Calculated properties

Calculations on intermetallic InBi (space group Pmmn) with PET-OMAD-S (machine-learned potential) yield a cell volume per atom of 28.9 Å^3/atom. Experimentally, InBi (P4/nmm) has a volume of 29.88 Å³/atom (diffraction).

Calculations on M'-type TaDyO4 with DFT (PBE) yield a cell volume per atom of 12.7 Å^3/atom. When it is measured, the volume is 12.36 Å³/atom (diffraction).

With DFT (PBE), we obtain for GeScGaTe4 (space group I-4m2) (on the lattice of GeScSbTe4) a calculated band gap of 0.00 eV.

Calculations on CdZnO2 (space group P3m1) (+1.5% biaxial strain in the (0001) plane) with DFT (PBEsol) yield a total energy per atom referenced to zero strain of 2.371 meV/atom and a half-trace of the in-plane stress tensor (compression negative) of 1.920 GPa.

Calculations on GaAlBi2 (space group P3m1) (+1% biaxial strain in the (0001) plane) with WC yield a calculated band gap of 0.00 eV.

Calculations on K5SeCl3 (space group P-62m) with PET-OMAD-S (machine-learned potential) yield a ΔEf of -1.48 eV/atom.

Calculations on hafnium selenide (HfSe2) (space group P63/mmc) with optB88-vdW yield a cell volume per atom of 25.8 Å^3/atom.

With SCAN, we obtain for ε-FeSi-type NiSi a density of electronic states g(E) within roughly 0.2 eV on either side of the Fermi level of 0.325 states/eV per atom.

Calculations on Cd2AsCl (space group P3m1) (-2% uniaxial strain along [0001]) with MACE-MPA-0 (machine-learned potential) (remark: doubtful: it relaxed to a cell whose proportions differ from the given one's by over 8%) yield a total energy per atom referenced to zero strain of 0.592 meV/atom and an axial stress under uniaxial loading (tensile positive) of -0.271 GPa.

With DFT (r2SCAN), we obtain for lead titanium tin oxide (Pb2TiSnO6) (space group Pmm2) (on the lattice of Pb2ZrSnO6) an average nearest-neighbor distance of 2.070 Å and an average of the 6 shortest interatomic distances from the Ti site of 2.053 Å.

Calculations on intermetallic WRu2Al (space group Fm-3m) (on the lattice of NbRu2Al) with r²SCAN+SOC yield a density of electronic states g(E) within roughly 0.2 eV on either side of the Fermi level of 1.060 states/eV per atom and a mean magnitude of the group velocity on the Fermi surface of 2.062 10⁵ m/s.

Calculations on intermetallic MnFe2Pd3 (space group P2/m) with PET-OMat-S (machine-learned potential) yield an incompressibility of 133 GPa.